DFT results

formula	symmetry	system	functional	calculated band gap [eV]	expt.
BaSrTi2O6	P4/mmm	-	LDA (VWN)	1.7	BaSrTi2O6 (alloy, Pm-3m): band gap 3.46 eV (film, optical absorption edge)
MnSe	Fm-3m	on the lattice of MnS	DFT-r2SCAN	0.0	unstrained MnSe (NaCl type, Fm-3m): band gap 2.5 eV
rocksalt ScN	-	-	DFT-r2SCAN	0.3	band gap 0.9 eV
Ti2HfCN2	Immm	-	BLYP	0.0	-